hybrid DFT (HSE06) predicts that L12 ZrRh3 in Pm-3m (+2.4% biaxial strain in the (111) plane) has a cell volume per atom of 15 Å^3/atom. Experiment gives unstrained ZrRh3 (Pm-3m) a volume of 14.68 Å³/atom (diffraction).
r2SCAN+rVV10 gives Au5Cu in Cmmm a ΔH_f of 0.0 eV per atom.